First-principles data

Formula; Space group; Theory; Remark; net spin moment [Bohr magnetons per atom]; observed
ordered Ba0.5Sr0.5S; R-3m; HSEsol; -; 0.00; -
UBeSi; P63/mmc; GGA-PBE; -; 0.71; -
K2C2O5 (dipotassium dicarbonate); P21; r²SCAN; -; 0.00; -
CaAl2P2; P63/mmc; HSE; -; 0.00; -
Mn6Co6BP5; Pm; r²SCAN; -; 1.14; -
Sr2NiFeO6; Fm-3m; r²SCAN; -; 0.44; SrFe0.5Ni0.5O3 (alloy, Pm-3m): saturation moment per atom 0.36 μB (5 K, SQUID magnetometry)
CsLiSnAs2; I-4m2; r2SCAN+rVV10; -; 0.00; -
MnFeCoGe; F-43m; r²SCAN; -; 1.01; saturation moment per atom 1.052 μB (5 K, SQUID magnetometry)
TiSiP; P4/nmm; r²SCAN; -; 0.00; -
Cs2LiFeF6; P-3m1; HSE; -; 0.00; -
Cs5ScO2I4; P-1; r²SCAN; -; 0.00; -
Ti2BS; P-3m1; GGA-PBE; -; 0.00; -
Cs2Ti2O5 (cesium dititanate); C2/m; r²SCAN; -; 0.00; -
MnCuAs (copper manganese arsenide); P-62m; GGA-PBE; -; 0.00; -
SCl2; P21; r2SCAN+rVV10; -; 0.00; -
LiPt; P213; GGA-PBE; -; 0.00; -
FrTaCl6; C2/c; rev-vdW-DF2; -; 0.00; -
TiOF2 (titanyl fluoride); I4122; r2SCAN+U; -; 0.00; -
ordered Mg0.5Cd0.5Pd; P4/mmm; r²SCAN; -; 0.00; -
Cu2CdO4; Fd-3m; r2SCAN+rVV10; -; 0.57; -
MgOs2Si; P4/mmm; GGA-PBE; -; 0.00; -
BiCuPdO4; C2/c; r2SCAN+rVV10; the magnetic order is undecided; 0.04; -
orthorhombic LuFeO3; Pnma; r2SCAN+U; -; 0.00; saturation moment per atom 0.0108 μB (orthoferrite, in a saturating field, weak ferromagnetic moment of canted antiferromagnet)
Li5La2Ni2N4; I4/mmm; r²SCAN; the magnetic order is undecided; 0.08; -
KYMn2O6; Pmc21; r²SCAN; -; 0.00; -
Ag3Mn2Sb3O12; R3; r2SCAN+U; the magnetic order is undecided; 0.10; -
K2NiF4 (dipotassium nickel tetrafluoride); I4/mmm; r2SCAN+U; -; 0.00; -
La2Ti2SiO9; C2/m; r²SCAN; -; 0.00; -
CuGaF6; R-3; GGA-PBE; -; 0.00; -
Cs3Na2SiAs3; C2/m; GGA-PBE; -; 0.00; -
Na2MoSiF6; Fm-3m; HSE; -; 0.00; -
LiSO3F (lithium fluorosulfate); R-3; r2SCAN+rVV10; -; 0.00; -